When B1 uranium monoantimonide is calculated with r²SCAN-L, the V/N is 32.1 Å3/atom. As measured, it has a volume of 29.85 Å³/atom (diffraction).

When Pb<sub>6</sub>SSe<sub>4</sub>Te (space group P3m1, No. 156) (biaxially strained by -1.2% in the (0001) plane) is calculated with SevenNet-0 (machine-learned potential), the V/N is 30.1 Å3/atom.

When ordered Lu<sub>2</sub>Sn<sub>0.5</sub>Si<sub>0.5</sub>S (space group I-4m2, No. 119) is calculated with SevenNet-0 (machine-learned potential), the V/N is 22.8 Å3/atom.

When OsLiP<sub>2</sub>O<sub>6</sub> (space group R3m, No. 160) is calculated with SevenNet-0 (machine-learned potential), the V/N is 14.2 Å3/atom.

We ran optB88-vdW on Ca2HfTiO6 (space group P4/mbm) and found that its V/N is 12.2 Å3/atom.

When Cs3TaSeTe3 (space group R3m, #160) is calculated with r²SCAN, the V/N is 47.7 Å3/atom.

When Ga<sub>4</sub>CaO<sub>7</sub> (space group C2/c, No. 15) is calculated with r²SCAN, the V/N is 13.7 Å3/atom. Experimentally, it has a volume of 13.36 Å³/atom (diffraction).

When Nb6Mo (space group C2/m) is calculated with PET-OMat-S (machine-learned potential), the V/N is 17.9 Å3/atom.

We ran PBEsol on Zn<sub>2</sub>Cu<sub>2</sub>Sr<sub>3</sub>As<sub>4</sub> (space group P-3m1, No. 164) (biaxially strained by +1.2% in the (0001) plane) and found that its V/N is 22.2 Å3/atom.

When Mn<sub>2</sub>Li<sub>14</sub>O<sub>9</sub> (space group P-3, No. 147) (biaxially strained by +3% in the (0001) plane) is calculated with HSE06, the V/N is 9.6 Å3/atom.

When PtTa<sub>2</sub>SiGe (space group I4/m, No. 87) is calculated with N12, the V/N is 15.4 Å3/atom.

We ran r²SCAN on BiZrSc (space group P4/nmm, No. 129) and found that its V/N is 24.4 Å3/atom.

We ran MACE-MPA-0 (machine-learned potential) on TaScMg<sub>2</sub>O<sub>6</sub> (space group R3, No. 146) and found that its V/N is 11.3 Å3/atom.

When L12 Sn<sub>3</sub>U is calculated with HSE12s (remark: not the ground state; doubtful), the V/N is 26.2 Å3/atom. Experimentally, it has a volume of 24.75 Å³/atom (diffraction).

When zinc telluride (ZnTe) (space group P6<sub>3</sub>/mmc, No. 194) (at a pressure of 4 GPa) is calculated with HSE06, the V/N is 26.9 Å3/atom. In the lab, ZnTe (F-43m) at ambient pressure shows a volume of 28.22 Å³/atom (diffraction).

When HfZr2TaSe8 (space group P2/m) (+1.6% uniaxial strain along [100]) is calculated with r²SCAN+D3(BJ), the V/N is 24.7 Å3/atom.